Q: What does DFT (PBEsol) give for monoclinic Cs2 Li2 O4 Sn1 (C2/m) (in the Rb2Li2SnO4 lattice)?
A: The static relative permittivity is 10.9.

Q: What does DFT (r2SCAN) give for orthorhombic Br1 Cl5 Fr2 Mn2 (Amm2) (+2.4% strain applied along the [100] axis) (remark: not the ground state)?
A: The net magnetization is 1.00 μ_B/atom.

Q: What does DFT (PBEsol) give for PbAl2S4 (I422)?
A: The E_form is -0.94 eV/atom.

Task: estimate the PET-OMat-S (machine-learned potential) result for tetragonal Cu1 Ru1 Ti4 (P4/mmm).
Answer: lowest zone-centre optic mode frequency (negative when imaginary) 103.4 cm-1

Task: estimate the DFT (PBEsol) result for BaAu2InS4 (I222).
Answer: mean atomic volume 23.5 A^3/atom

Q: What does DFT (r2SCAN) give for C15 TiCo2 (Fd-3m) (+2% biaxial strain in the (110) plane)?
A: The mean atomic volume is 12.2 A^3/atom.
Experiment gives unstrained TiCo2 (Fd-3m) a volume of 12.55 Å³/atom (diffraction).

Task: estimate the rev-vdW-DF2 result for orthorhombic As1 Au1 Cs2 (Cmcm) (under 4 GPa).
Answer: theoretical min. direct gap 0.659 eV

Q: What does DFT (PBEsol) give for tetragonal Ag1 Hf2 Pd3 (P4mm) (+0.5% strain applied along the [001] axis) (remark: without LO-TO splitting)?
A: The highest Γ-point phonon frequency is 186 cm-1.

Task: estimate the DFT (r2SCAN) result for rhombohedral As4 Ga5 Sb1 (R3m) (under 3 GPa) (remark: without LO-TO splitting).
Answer: highest Γ-point phonon frequency 286 cm-1

Task: estimate the DFT (PBEsol) result for tetragonal As2 Ge1 Sn1 (I-42d) (remark: without LO-TO splitting).
Answer: highest Γ-point phonon frequency 248 cm-1

Q: What does PET-OMat-S (machine-learned potential) give for cubic Hg1 Ni1 (Pm-3m)?
A: The mean atomic volume is 15.6 A^3/atom.
Measurements on Hg1 Ni1 (P4/mmm) find a volume of 13.98 Å³/atom (diffraction).

Task: estimate the r²SCAN+rVV10 result for tetragonal Ca2 Nb1 O4 (I4/mmm).
Answer: E_form -3.05 eV/atom